O12Sn3SrTi4 [Amm2, orthorhombic] was studied in DFT (r2SCAN), where its volume equals 13 Å³/atom.

Within DFT-PBEsol, CaFS [C2/m, monoclinic] is found to have a bulk modulus of 52 GPa.

α-Sr2CrO4 [I4/mmm] (spins up-up-down) was studied in BLYP, where its density of states within about 0.4 eV of the Fermi level equals 0.442 states/eV per atom, its spin polarisation near the Fermi level equals 23.02 % and its largest spin moment on one atom equals 1.893 μB.

body-centered tetragonal NbO2 [I4_1/a, tetragonal] was studied in MACE-MPA-0 (machine-learned potential) (remark: without LO-TO splitting), where its top optical phonon equals 626 cm-1.

ordered BaAg2In1.5Ga0.5 [P-4m2, tetragonal] (+1% strain applied along the [110] axis) was studied in MACE-MPA-0 (machine-learned potential), where its volume equals 27 Å³/atom.

Within rev-vdW-DF2, S6Ti2W [P-6m2, hexagonal] (in the unit cell of WMo2S6) is found to have a computed band gap of 0.0 eV.

Within DFT-PBEsol, Hf4LaO14Y3 [R-3m, rhombohedral] (biaxially strained by -1.5% in the (0001) plane, cell otherwise fixed) (remark: doubtful) is found to have a hole mass (harmonic mean over directions) of 0.753 m_e.

MgO3Zn2 [I-4m2, tetragonal] (+1% (110) biaxial strain) was studied in HSE06@PBE, where its computed smallest direct gap equals 3.183 eV. Experimentally, MgO3Zn2 (alloy, P63mc) has a band gap of 3.99 eV (film, optical transmission).

TiMoIrO9 [P4mm] was studied in DFT (r2SCAN) (remark: doubtful), where its spin polarisation near the Fermi level equals 52.93 %.

MoPd3 [R-3m, rhombohedral] was studied in DFT-PBEsol, where its volume equals 15 Å³/atom.

Within PET-OMat-S (machine-learned potential), HgCdSeTe [P-4m2] is found to have a lowest optical phonon at the zone centre (negative if imaginary) of 23.41 cm⁻¹.

Within DFT-PBEsol, ordered In0.2Al0.8As0.8Sb0.2 [R3m, rhombohedral] is found to have a mean electron mass of 0.08 m_e.

Within HSE06+D3(BJ), S6Te2W3Zr [Imm2, orthorhombic] (-2% strain applied along the [001] axis) is found to have a computed band gap of 0.0 eV.

AlCu5 [P2/m, monoclinic] was studied in optB86b-vdW (remark: doubtful: it includes the strain energy of another functional's geometry), where its energy of formation equals -0.1 eV/atom.

Within PET-OMAD-S (machine-learned potential), Al2AsGa4N5 [Cm, monoclinic] is found to have a lowest optical phonon at the zone centre (negative if imaginary) of 93.10 cm⁻¹.

Within DFT (r2SCAN), CrH3 [Pm-3m, cubic] is found to have a bulk modulus of 142 GPa.

corundum-type Ga2O3 (+4.5% shear deformation between [11-20] and [1-100]) was studied in DFT-PBEsol, where its onset of strong absorption (10 per μm) equals 4.151 eV, its reflectance at 589 nm equals 13.53 %, its refractive index at 589 nm equals 2.164, its extinction coefficient at 589 nm equals 0.000, its refractive index at 193 nm equals 2.653 and its extinction coefficient at 193 nm equals 0.487. Experimentally, Ga2O3 (R-3c) has a refractive index of 2.01 (film, 269 nm, at 633 nm, spectroscopic ellipsometry).

IrPt3W4 [Fmm2, orthorhombic] (+0.8% strain applied along the [010] axis) was studied in PET-OMat-S (machine-learned potential), where its volume equals 16 Å³/atom.

Mg2YTaO6 [R3] was studied in DFT-PBEsol, where its shear modulus (Hill average) equals 77.25 GPa, its Young's modulus (Hill average) equals 197.1 GPa, its elastic constant C11 equals 270.9 GPa, its elastic constant C12 equals 117.7 GPa and its elastic constant C13 equals 83.51 GPa.

monoclinic O2Zr [P2_1/c, monoclinic] ([001] axis strained by -4.5%, remaining dimensions unchanged) was studied in DFT-PBEsol (remark: doubtful), where its hole mass (harmonic mean over directions) equals 1.642 m_e.

ordered Mn2CoSi0.5Ge0.5 [P-4m2, tetragonal] was studied in DFT (r2SCAN) (remark: doubtful: it includes the strain energy of another functional's geometry), where its energy of formation equals -0.2 eV/atom.

β-Cl3NY2 (-1.2% strain applied along the [010] axis) was studied in DFT (r2SCAN), where its volume equals 23 Å³/atom. When unstrained Cl3NY2 (C2/m) is measured, the volume is 21.86 Å³/atom (diffraction).

Within r2SCAN+D3(BJ), TiTa2VS8 [P2/m] is found to have a bulk modulus of 45 GPa.

beta-Ge2Mo was studied in PBEsol+DMFT, where its largest lasting moment of a d shell in the paramagnet equals 0.000 μB, its largest instantaneous moment of a d shell equals 1.712 μB and its mass enhancement of the quasiparticles equals 1.071.

Within DFT (r2SCAN), BaSrLaBiO6 [Cm] is found to have a volume of 17 Å³/atom.

C2H6N4Se2 [P2_1/c, monoclinic] (under 1.5 GPa pressure) was studied in DD-RSH-CAM, where its computed band gap equals 2.9 eV.

Within HSE06+D3(BJ), C9H5N [P-1, triclinic] (+0.75% (001) biaxial strain) is found to have a computed band gap of 3.9 eV.

Within rev-vdW-DF2, CNNaO [Pm, monoclinic] is found to have a density of 1.863 g/cm³, a mean distance to the nearest neighbour of 1.495 Å, a lattice constant a of 3.470 Å, a lattice constant b of 6.295 Å, a lattice constant c of 5.483 Å and a β of the conventional cell of 104.6 °.

Within vdW-DF, YGaO3 [P4mm] is found to have a computed smallest direct gap of 3.761 eV.

TiTe2 [P63mc] was studied in mBEEF, where its computed band gap equals 0.0 eV. Experiment gives TiTe2 (P-3m1) a band gap of 0 eV (metallic, no gap).

Within hybrid DFT (HSE06), Al4CoNi2W [P4/mmm, tetragonal] is found to have a net moment of 0.2 μB/atom.

Co21NiPt2 [Immm, orthorhombic] (under 3 GPa pressure) was studied in DFT-PBEsol, where its volume equals 11 Å³/atom.